First-principles data

ReHfK2O6 in Fm-3m, cubic; r2SCAN+rVV10; calculated energy band gap: 0.0 eV
Mg4HfN4 in P-1; HSE06 hybrid DFT; calculated energy band gap: 2.3 eV
Cu2YGe2 in I4/mmm, tetragonal; r2SCAN meta-GGA; calculated energy band gap: 0.0 eV
Cd2Si3Se7S in P1, triclinic; HSE06 hybrid DFT; calculated energy band gap: 2.9 eV
ordered CuInTe0.5S1.5 in C2, monoclinic; r2SCAN+rVV10; calculated energy band gap: 0.3 eV
SnZrSe3 in R-3, rhombohedral; HSE06 hybrid DFT; calculated energy band gap: 0.6 eV [measured: SnZrSe3 (orthorhombic needle-like phase, Pnma): band gap 1.07 eV (powder, diffuse reflectance)]
In2Te3 in P6_3mc, hexagonal; HSE06 hybrid DFT; calculated energy band gap: 0.0 eV [measured: In2Te3 (sphalerite, F-43m): band gap 1.04 eV]
Li2Ti3Pd2AuTlAl2 in Imm2; B3LYP; calculated energy band gap: 1.3 eV
Cu3TeSe2 in Imm2, orthorhombic; r2SCAN meta-GGA; calculated energy band gap: 0.0 eV
CsSbP2S6 in P3, trigonal; DD-r2SCANH with spin-orbit coupling; calculated energy band gap: 2.9 eV
wurtzite BeS in P6_3mc, hexagonal; DD-RSH-CAM; calculated energy band gap: 5.3 eV [measured: BeS (F-43m): band gap 5.5 eV]
Ba4LiGe2ON5 in P1, triclinic; HSE06 hybrid DFT; calculated energy band gap: 3.1 eV
Nb4Ta6O7 in I4/mmm, tetragonal; r2SCAN meta-GGA; calculated energy band gap: 0.0 eV
Nb2Hf4O13 in Ima2, orthorhombic; HSE06 hybrid DFT; calculated energy band gap: 3.5 eV
SiS2 in I213; HSE06 hybrid DFT; calculated energy band gap: 4.2 eV
LiAl4O5(OH)3 in R3m; HSE06 hybrid DFT; calculated energy band gap: 7.4 eV